DFT results

At the r2SCAN meta-GGA level, a (101)-oriented Ti<sub>2</sub>MnGa surface (P4/mmm) (terminated by half a plane of Mn over Ti) shows a work function of 4.02 eV. At the r2SCAN meta-GGA level, a (001)-oriented Y<sub>4</sub>C<sub>7</sub> surface (P2<sub>1</sub>/c) (terminated by Y over 2 C, from the bulk band edges) shows an electron affinity of 2.26 eV. According to r²SCAN+rVV10 with HSE06 band edges, the oxygen vacancy in leiteite zinc metaarsenite (4e site at (0.5, 0.24, 0.69), most favorable growth conditions for the defect) has a formation energy with Fermi level in mid gap of 1.99 eV. At the r2SCAN meta-GGA level, the (310) surface of Mg2VRh5B2 (P4/mbm) (ending in Mg over Mg and B and, on the other side, ending in V2Rh2B2 over Mg) shows a mean surface energy of 2.16 J/m² and a mean tensile surface stress averaged over directions of 0.9 N/m. At the r²SCAN with HSE06 band edges level, the oxygen vacancy in cubic barium yttrium tantalate (remark: further charges may be stable; The perfect crystal gains by a distortion that a defect or a carrier set off in another calculation, so it is probably unstable at 0 K, and these numbers are for the undistorted form) shows a unpaired electrons (charge +2) of 0.00, a unpaired electrons (charge +1) of 1 and a unpaired electrons (charge 0) of 0.00. According to HSE06 hybrid DFT, V on Ge's site in Ca2Ge7O16 (P-4b2) (site 4g at 0.37 0.87 0) has a zero phonon line (electron capture at charge +1) of 3.40 eV, a relaxation energy (electron capture at charge +1) of 1.03 eV, a mean phonon energy (electron capture at charge +1) of 86 meV, a lower bound on the Huang Rhys factor (electron capture at charge +1) of 12.0, a classical barrier to nonradiative capture (electron capture at charge +1) of 1.37 eV and an emission peak if radiative (electron capture at charge +1) of 2.37 eV. According to r²SCAN+rVV10, a (011)-oriented SrGa<sub>2</sub>Te<sub>4</sub> surface (Cccm) (terminated by 2 Te over SrGa<sub>2</sub>) has a surface energy of 0.33 J/m2. At the r2SCAN meta-GGA level, a (001) slab of Sr<sub>2</sub>MgWO<sub>6</sub> (strontium magnesium tungstate) (I4/m) (terminated by half a plane of Sr<sub>2</sub>O<sub>2</sub> over MgWO<sub>4</sub>, from the bulk band edges) shows an ionization potential of 4.19 eV. According to r²SCAN+rVV10, a (001)-oriented K<sub>3</sub>Ta<sub>2</sub>S<sub>11</sub> surface (C2/c) (terminated by KS (out of KS<sub>2</sub>) over S (out of KS<sub>2</sub>), K, 2 S, KS, Ta<sub>2</sub>S<sub>2</sub>, 2 S, 4 S, 2 S, Ta<sub>2</sub>S<sub>2</sub>, KS, 2 S, K, KS<sub>2</sub>, KS<sub>2</sub> and K, from the bulk band edges) has an electron affinity of 3.07 eV. According to r2SCAN meta-GGA, a (10-1) slab of Y<sub>2</sub>GeO<sub>5</sub> (yttrium oxyorthogermanate) (C2/c) (terminated by O over O and Y, from the bulk band edges) has an ionization potential of 7.36 eV. At the r2SCAN meta-GGA level, a (001)-oriented YRhPtSi<sub>2</sub> surface (P4/nmm) (terminated by Pt over 2 Si) shows a work function of 4.93 eV. According to r²SCAN+rVV10 with HSE06 band edges, a zirconium dopant on an yttrium site in BaYCuSe<sub>3</sub> (Cmcm) (remark: further charges may be stable) has a zero phonon line (hole capture at charge 0) of 1.39 eV, a relaxation energy (hole capture at charge 0) of 0.27 eV, a mean phonon energy (hole capture at charge 0) of 20 meV, a lower bound on the Huang Rhys factor (hole capture at charge 0) of 13.3, a classical barrier to nonradiative capture (hole capture at charge 0) of 1.19 eV and an emission peak if radiative (hole capture at charge 0) of 1.12 eV. According to r²SCAN+rVV10 with HSE06 band edges, the bromine vacancy in PbC<sub>12</sub>N<sub>4</sub>H<sub>10</sub>Br<sub>2</sub> (P-1) (atomic chemical potentials pinned by the products of host decomposition) (remark: further charges may be stable) has a formation energy with Fermi level at valence band top (charge +1) of -1.29 eV. At the r2SCAN meta-GGA level, a carbon dopant on a silicon site complexed with the silicon vacancy in β-trisilicon tetranitride (P6<sub>3</sub>/m) (remark: the host may rearrange around C_Si–v_Si(-1); C_Si–v_Si can rearrange into a lower defect) shows a transition level above valence band (0/-1) of 1.06 eV. At the HSE06 hybrid DFT level, Zr on In's site next to interstitial F in bixbyite In2O3 (Ia-3) (remark: F_i can rearrange into a lower defect) shows a binding energy (positive if they attract) (Fermi level at mid-gap) of 0.78 eV, a binding energy (positive if they attract) (Fermi level at the conduction band's bottom) of 0.78 eV and a binding energy (positive if they attract) (between neutral defects) of 2.39 eV. At the r²SCAN+rVV10 level, a (110)-oriented C<sub>6</sub>H<sub>8</sub>CdN<sub>10</sub>O<sub>4</sub> surface (C2/c) (terminated by H over N, from the bulk band edges) shows an ionization potential of 7.13 eV. According to r²SCAN with HSE06 band edges, Sc on Mg's site in rutile MgF2 (P42/mnm) (in the growth that favours it most) has a formation energy with Fermi level at valence band top (charge +1) of -6.53 eV. At the HSE06 hybrid DFT level, an interstitial copper atom in rock-salt rubidium hydride (Fm-3m) shows a transition level above valence band (0/-1) of 3.89 eV and a transition level below conduction band (0/-1) of 0.01 eV. At the r²SCAN with HSE06 band edges level, a beryllium dopant on a boron site in Sr<sub>2</sub>Sc<sub>2</sub>(B<sub>2</sub>O<sub>5</sub>)(BO<sub>3</sub>)<sub>2</sub> (P-1) (2i site at (0.15, 0.84, 0.9), under the growth conditions most favorable for the defect) (remark: further charges may be stable) shows a formation energy with Fermi level in mid gap of 0.14 eV. According to r²SCAN with HSE06 band edges, a lanthanum dopant on a calcium site in sphene (calcium titanosilicate) (C2/c) (remark: further charges may be stable) has an emission width at 300 K (hole capture at charge 0) of 0.72 eV. According to PBE0, a boron dopant on a silicon site complexed with an interstitial fluorine atom in α-quartz silicon(IV) oxide (P3<sub>2</sub>21) (remark: B_Si–F_i(0) can rearrange into a lower defect; B_Si–F_i can rearrange into a lower defect) has a transition level above valence band (0/-1) of 4.27 eV. According to HSE06 hybrid DFT, a chlorine dopant on a selenium site complexed with a nitrogen dopant on a selenium site in 2H-tungsten(IV) selenide has a binding energy (positive if they attract) (Fermi level at the valence band's top) of 0.38 eV, a binding energy (positive if they attract) (Fermi level at mid-gap) of 0.74 eV, a binding energy (positive if they attract) (Fermi level at the conduction band's bottom) of 0.54 eV and a binding energy (positive if they attract) (between neutral defects) of 1.64 eV. In experiments on ThPd3 (P63/mmc), the formation enthalpy is -344 kJ/mol (give or take 0.033, by high-temperature direct synthesis calorimetry). At the r2SCAN meta-GGA level, D024 ThPd<sub>3</sub> shows a formation energy of -0.95 eV/atom. At the HSE06 hybrid DFT level, a (1-10)-oriented Ag<sub>2</sub>F<sub>5</sub> surface (P-1) (terminated by Ag over 2 F, from the bulk band edges) shows an electron affinity of 7.34 eV.